Benchmark for Tl3AsSe3 (R3m)

Volume. Calculations give 30.15 Å³/atom with rSCAN, 30.16 Å³/atom with r²SCAN0, 30.47 Å³/atom with r²SCAN-L, 27.82 Å³/atom with PBEsol, 28.99 Å³/atom with r²SCAN+D3, 28.69 Å³/atom with MS2, 29.03 Å³/atom with AM05, 28.37 Å³/atom with HSEsol, 30.12 Å³/atom with r²SCAN, 26.51 Å³/atom with LDA, 30.75 Å³/atom with PBE0, 30.88 Å³/atom with HSE06, 30.16 Å³/atom with r²SCANh and 34.67 Å³/atom with vdW-DF2. In the lab it is 28.50 Å³/atom (diffraction).

Lattice constant a. Calculations give 10.42 Å with BEEF-vdW, 9.923 Å with revTPSS, 10.24 Å with PBE, 9.927 Å with r²SCAN+D3, 10.06 Å with r²SCANh, 9.78 Å with PBEsol, 10.15 Å with r²SCAN-L, 9.562 Å with LDA, 9.807 Å with revPBE+D3, 9.922 Å with vdW-DF3-opt2, 10.15 Å with PBE0, 9.728 Å with HSE06+D3, 10.16 Å with HSE06 and 10.08 Å with r²SCAN. Measurements give 9.8 Å.

Melting point. Calculations give 593.1 K with r²SCAN. In the lab it is 584 K and 583 K (hexagonal, single crystal).

Lattice constant c. Calculations give 7.053 Å with vdW-DF-cx, 7.117 Å with MS2, 7.008 Å with LDA, 7.198 Å with SCAN, 7.117 Å with AM05, 7.227 Å with r²SCANh, 7.17 Å with r²SCAN-L, 7.083 Å with OFR2, 7.055 Å with PBEsol, 7.191 Å with r²SCAN, 7.272 Å with PBE, 7.235 Å with PBE0, 7.024 Å with HSE06+D3 and 7.259 Å with HSE06. Measurements give 7.08 Å and 7.094 Å (single crystal, single-crystal X-ray diffraction).

Band gap. Calculations give 1.89 eV with PBE0@PBE, 1.01 eV with r²SCAN, 1.19 eV with B3PW91, 0.58 eV with AM05, 1.85 eV with PBE0, 1.26 eV with G0W0 with spin-orbit coupling, 0.92 eV with HSE06 with spin-orbit coupling, on the r²SCAN+rVV10 structure, 0.77 eV with PBE, 1.55 eV with TASK, on the r²SCAN+rVV10 structure, 0.28 eV with LDA (VWN), 0.50 eV with optB86b-vdW, 1.23 eV with GW (G0W0 from PBE), 1.28 eV with HSE03 and 0.70 eV with GW (G0W0 from PBEsol). In the lab it is 1.3 eV.

C44. Calculations give 8.9 GPa with revPBE+D3, 7.9 GPa with optB86b-vdW, 6.1 GPa with r²SCAN, 3.3 GPa with PBE, 8.3 GPa with r²SCAN+rVV10 and r²SCAN, 8.7 GPa with vdW-DF-cx, 7.4 GPa with PBEsol, 7.5 GPa with OFR2, 7.4 GPa with rev-vdW-DF2, 4.2 GPa with LAK, 8.6 GPa with LDA, 4.6 GPa with PBE0, 7 GPa with optB88-vdW and 4 GPa with HSE06. In the lab it is 8.15 GPa (acoustic velocity).